DFT results

- NaSbS2 (sodium antimony disulfide) (No. 15): HSE06+D3 computed VBM–CBM gap 1.10 eV; vs experiment: optical gap = 1.73 eV (at room temperature, by diffuse reflectance, on a powder)
- ZnSc2S4 thiospinel: DFT-HSE06 computed VBM–CBM gap 1.54 eV; vs experiment: band gap = 2.07 eV (powder, diffuse reflectance)
- SrZrSe3 (strontium zirconium selenide) (No. 62): G0W0 with spin-orbit coupling computed VBM–CBM gap 1.13 eV
- double perovskite Sr2ZnUO6: DFT-HSE06 computed VBM–CBM gap 3.66 eV
- Na4PbO4 (sodium orthoplumbate) (No. 2): DFT-r2SCAN computed VBM–CBM gap 1.81 eV
- Sn3WO6 (No. 148): DD-RSH-CAM with spin-orbit coupling computed VBM–CBM gap 1.14 eV
- CsHg2Cl5 (No. 11): G0W0 with spin-orbit coupling computed VBM–CBM gap 4.70 eV
- La4Ge3 (I-43d): TASK computed VBM–CBM gap 0.12 eV